compound; symmetry; system; experiment; method; remark; atomic volume [A^3/atom]
ordered Ga0.5Al0.5P; C2/m; at p = 0.5 GPa; -; DFT (PBEsol); -; 20
Nb5Si; Cmmm; -; -; HISS; -; 17
AlB2N3; P3m1; [11-20] axis strained uniaxially by +1%; -; r2SCAN meta-GGA; -; 7
rock-salt GeS; Fm-3m; -; GeS (Pnma): volume = 20.48 Å³/atom (diffraction); LAK; -; 21
ScAgS2; P3m1; -; -; DFT-LDA; -; 19
Rb2CaBr2I2; I4/mmm; -; -; HSE06 hybrid DFT; -; 43
AlInO8Os2; P-1; -; -; HSEsol; doubtful; 11
rhombohedral AlLaO3; -; -; volume = 11.05 Å³/atom (diffraction); vdW-DF-cx; -; 11